| Compound | Space group | Method | Remark | Result | measured |
|---|---|---|---|---|---|
| Ta4AlC3 MAX phase | - | r²SCAN+rVV10 | - | lattice constant a 3.119 Å; lattice constant c 24.125 Å | a = 3.1, c = 24.1 Å (α) |
| rhombohedral CsGeBr3 | R3m, No. 160 | BLYP | it relaxed far from the starting structure | lattice constant a 8.170 Å; lattice constant c 12.011 Å | a = 7.905, c = 9.976 Å (powder X-ray diffraction) |
| aragonite CaCO3 | Pnma | r²SCAN+D4 | - | lattice constant a 5.668 Å; lattice constant b 4.945 Å; lattice constant c 7.915 Å | a = 5.743, b = 4.962, c = 7.969 Å (diffraction, on the paper's own axes) |
| Ca3 Cr2 O12 Si3 | Ia-3d, No. 230 | BLYP | - | lattice constant a 12.213 Å | a = 11.999 Å (garnet, 299 K, X-ray diffraction) |
| I4 Se1 Tl6 | P4/mnc, No. 128 | PBE0 | - | lattice constant a 9.448 Å; lattice constant c 10.011 Å | a = 9.18, c = 9.68 Å |
| InCl3 (indium chloride) | C2/m, No. 12 | PBE0 | - | lattice constant a 6.516 Å; lattice constant b 11.283 Å; lattice constant c 7.095 Å; cell angle β 106.23 degrees | a = 6.415, b = 11.09, c = 6.292 Å (229.99 K, X-ray diffraction, on the paper's own axes) |
| rhombohedral BiI3 | - | LDA | - | lattice constant a 7.408 Å; lattice constant c 20.034 Å | a = 7.5, c = 20.65 Å (DO5) |
| 6H-perovskite Ba3MgSb2O9 | - | r²SCAN+D3 | - | lattice constant a 5.834 Å; lattice constant c 14.404 Å | a = 5.844, c = 14.409 Å (diffraction) |
| strontianite (SrCO3) | - | r²SCANh | - | lattice constant a 5.990 Å; lattice constant b 5.103 Å; lattice constant c 8.413 Å | a = 6.027, b = 5.107, c = 8.414 Å (diffraction, on the paper's own axes) |
| MAX-phase Ti2AlN | - | optB86b-vdW | - | lattice constant a 2.978 Å; lattice constant c 13.579 Å | a = 2.994, c = 13.61 Å (H phase, hexagonal) |
| Cd1 Ge2 Na2 S6 | Cc, No. 9 | LAK | - | lattice constant a 7.314 Å; lattice constant b 12.757 Å; lattice constant c 11.756 Å; cell angle β 97.91 degrees | - |
| grossular (Ca3Al2Si3O12) | - | r²SCANh | - | lattice constant a 11.821 Å | a = 11.846 Å (298 K, diffraction) |
| L12 LiAl3 | - | PBEsol | - | lattice constant a 4.001 Å | a = 4.01 Å (δ' (L1_2), precipitate in Al-Li alloys) |
| CaFe4Sb12 (calcium iron antimonide) | Im-3, No. 204 | HSEsol | - | lattice constant a 9.130 Å | a = 9.156 Å (powder X-ray diffraction) |
| Na2Be4(B2O5)(BO3)2 | P1 | PBE0 | - | lattice constant a 8.821 Å; lattice constant b 12.799 Å; lattice constant c 15.223 Å; cell angle α 89.98 degrees; cell angle β 89.97 degrees; cell angle γ 69.77 degrees | - |
| Mo1 O7 Se1 Zn2 | P21, No. 4 | MS2 | - | lattice constant a 5.130 Å; lattice constant b 8.354 Å; lattice constant c 7.223 Å; cell angle β 98.56 degrees | - |
| OsGe2 (osmium germanide) | C2/m, No. 12 | r²SCAN+D3 | - | lattice constant a 8.964 Å; lattice constant b 3.096 Å; lattice constant c 7.679 Å; cell angle β 119.19 degrees | - |
| SrIn2As2 (strontium indium arsenide) | P63/mmc, No. 194 | revPBE+D3 | - | lattice constant a 4.225 Å; lattice constant c 18.034 Å | a = 4.222, c = 18.11 Å (hexagonal EuIn2P2 type, single crystal, 200 K, single-crystal X-ray diffraction) |
| Mg-Cu compound Mg2Cu | Fddd, No. 70 | revPBE | - | lattice constant a 5.327 Å; lattice constant b 9.133 Å; lattice constant c 18.495 Å | a = 9.07 Å (oF48, on the paper's own axes) |
| δ-Er2S3 | P21/m, No. 11 | revTPSS | - | lattice constant a 10.097 Å; lattice constant b 3.963 Å; lattice constant c 17.446 Å; cell angle β 98.71 degrees | - |
| B2 Cu1 O4 | I-42d, No. 122 | r²SCAN+U | - | lattice constant a 11.491 Å; lattice constant c 5.627 Å | a = 11.528, c = 5.607 Å (tetragonal) |
| α-As2Te3 | C2/m | r2SCAN | - | lattice constant a 15.037 Å; lattice constant b 4.030 Å; lattice constant c 10.194 Å; cell angle β 94.02 degrees | a = 14.4 Å (300 K, on the paper's own axes) |
| rutile MgF2 | - | PBEsol | - | lattice constant a 4.639 Å; lattice constant c 3.063 Å | a = 4.621, c = 3.05 Å (sellaite, rutile type, 291 K, X-ray diffraction) |
| orthorhombic OsB2 | Pmmn | vdW-DF-cx | - | lattice constant a 2.871 Å; lattice constant b 4.689 Å; lattice constant c 4.081 Å | a = 4.673, b = 2.87, c = 4.079 Å (orthorhombic OsB2 type, single crystal, 100 K, Pmmn setting, single-crystal XRD, on the paper's own axes) |
| C14 Laves phase NbFe2 | - | r2SCAN | - | lattice constant a 4.889 Å; lattice constant c 7.955 Å | a = 4.845, c = 7.893 Å (C14) |
| ZnAl2O4 spinel | - | PBEsol | - | lattice constant a 8.093 Å | a = 8.085 Å (gahnite, spinel, 299 K, X-ray diffraction) |
| spinel CdFe2O4 | Fd-3m, No. 227 | AM05 | - | lattice constant a 8.654 Å | a = 8.69 Å (cF56) |
| terbium iron garnet (Tb3Fe5O12) | - | revTPSS | - | lattice constant a 12.366 Å | a = 12.436 Å (garnet, 298 K) |
| TmPO4 | I41/amd | HSE06 | - | lattice constant a 6.823 Å; lattice constant c 5.939 Å | a = 6.839, c = 5.986 Å (tetragonal) |
| rhombohedral KIO3 | - | r²SCAN0 | - | lattice constant a 6.257 Å; lattice constant c 7.808 Å | - |
| colquiriite-type LiSrAlF6 | - | r2SCAN | - | lattice constant a 5.060 Å; lattice constant c 10.295 Å | a = 5.084, c = 10.21 Å (LiCaAlF6 type) |
| orthorhombic PtSi | Pnma | HSE06 | - | lattice constant a 5.625 Å; lattice constant b 3.567 Å; lattice constant c 5.955 Å | a = 5.595, b = 3.603, c = 5.932 Å (diffraction, on the paper's own axes) |